Calculated properties

| Compound | Space group | Case | experiment | Method | Remark | Result |
|---|---|---|---|---|---|---|
| α-pentatantalum trisilicide | I4/mcm | - | volume 15.76 Å³/atom (diffraction) | r2SCAN meta-GGA | - | volume 15.8 Å³/atom |
| geikielite (magnesium metatitanate) | - | - | formation enthalpy -375.8 kcal/mol, or -3.259 eV/atom (geikielite) | r2SCAN+U | - | formation energy -3.25 eV/atom |
| AuBa2O6Ta | P21/m | (010) slab | - | r2SCAN meta-GGA | perhaps lowered by a distortion | surface energy 0.84 J/m2 |
| BiScZr | I4/mmm | - | - | r2SCAN meta-GGA | - | density 7.87 g/cm³; energy above competing phases 14 meV/atom; cohesive energy 4.57 eV/atom; states at Fermi level 1.07 per eV per atom |
| Hf3N4Y | C2/m | (31-1) slab | - | r2SCAN meta-GGA | - | work function 1.85 eV |
| silicon monosulfide (SiS) | Pnma | - | - | r2SCAN meta-GGA | - | volume 20.0 Å³/atom |
| Ge3O8Zn2 | P4332 | temperature: 300 | - | HSE06 hybrid DFT | - | lattice thermal conductivity in its best direction at 300 K by the Boltzmann equation in HSE06 11.87 W/(m K); mean lattice thermal conductivity with one isotope of each element at 300 K by the Boltzmann equation in HSE06 12.02 W/(m K); share of the heat-carrying phonons' scattering that is by four-phonon collisions at 300 K by the Boltzmann equation in HSE06 2.6 %; free path beyond which half of the heat is carried at 300 K by the Boltzmann equation in HSE06 147.3 nm; lattice thermal conductivity along a at 300 K by the Boltzmann equation in HSE06 11.87 W/(m K); lattice thermal conductivity along b at 300 K by the Boltzmann equation in HSE06 11.87 W/(m K) |
| filled skutterudite Fe4LaSb12 | - | wavelength: 633, thickness: 10 | - | r2SCAN, for the best-conducting or the mean polarisation | above a zero of ε1 at 0.28 eV that is too damped to count | energy of the lowest plasmon for the best-conducting or the mean polarisation 16.12 eV |
| CIn2Pu6 | Fm-3m | - | - | r2SCAN meta-GGA | - | shear modulus 38 GPa; Young's modulus 95 GPa |
| Cu2Ga2SeTe3 | C2 | - | - | HSEsol | without LO-TO splitting | highest zone-center phonon 235 cm-1 |
| KLiO2Zn | C2/m | - | - | HSE06 hybrid DFT | - | magnetic moment 0.00 μB/atom |
| In2STe2 | Cc | temperature: 300 | - | r2SCAN+rVV10 | - | lattice thermal conductivity in its best direction at 300 K by the Boltzmann equation in r2SCAN 2.92 W/(m K); mean lattice thermal conductivity with one isotope of each element at 300 K by the Boltzmann equation in r2SCAN 2.22 W/(m K); share of the heat-carrying phonons' scattering that is by four-phonon collisions at 300 K by the Boltzmann equation in r2SCAN 13.5 %; free path beyond which half of the heat is carried at 300 K by the Boltzmann equation in r2SCAN 53.2 nm; lattice thermal conductivity along a at 300 K by the Boltzmann equation in r2SCAN 2.63 W/(m K); lattice thermal conductivity along b at 300 K by the Boltzmann equation in r2SCAN 1.60 W/(m K) |
| Na2LiUO4 | I4/mmm | - | - | HSE06 hybrid DFT | - | calculated band gap 3.66 eV |
| Sb3SeY4 | Cmmm | - | - | r2SCAN meta-GGA | - | spin polarisation of the current, negative for the minority spin 0.00 %; lowest plasma frequency of any direction 3.55 eV; highest plasma frequency of any direction 3.59 eV; resistivity times mean free path 29.2 10⁻¹⁶ Ω m²; resistivity times mean free path, along the best axis 28.7 10⁻¹⁶ Ω m²; resistivity times mean free path, along the worst axis 29.6 10⁻¹⁶ Ω m² |
| hashemite (barium chromate) | - | - | - | r2SCAN meta-GGA | - | shear modulus 13 GPa; Young's modulus 37 GPa |
| AsPSnZn | I212121 | - | - | r2SCAN+rVV10 | - | formation energy -0.25 eV/atom |
| LiAsF6·H2O | Imma | (100) surface | - | r2SCAN+rVV10 | - | surface energy 0.34 J/m2 |
| monoclinic sodium hexafluoroscandate | - | - | - | r2SCAN meta-GGA | - | magnetic moment 0.00 μB/atom |
| black phosphorus (P) | - | - | density 2.69 g/cm³ (black, orthorhombic, 295 K), cohesive energy 3.43 eV per atom (black phosphorus) | r2SCAN meta-GGA | - | density 2.48 g/cm³; energy above competing phases 20 meV/atom; cohesive energy 3.39 eV/atom |
| In3CrO6 | R-3 | - | - | r2SCAN+U | - | calculated band gap 1.83 eV |
| AsP2Sr3 | P-62m | - | - | r2SCAN meta-GGA | - | lattice thermal conductivity in its best direction at 300 K by the Boltzmann equation in r2SCAN 3.79 W/(m K) |
| Ag2BeS4Si | Pc | - | - | r2SCAN+rVV10 | without LO-TO splitting | highest zone-center phonon 564 cm-1 |
| BeMgSe2 | I-42d | - | - | r2SCAN meta-GGA | - | density 3.72 g/cm³; energy above competing phases 44 meV/atom; cohesive energy 3.80 eV/atom |
| Ge4Mn4Zr3 | Immm | - | - | r2SCAN, Reuss's bound at 300 K | - | Reuss bulk modulus at 300 K by r2SCAN 105.2 GPa |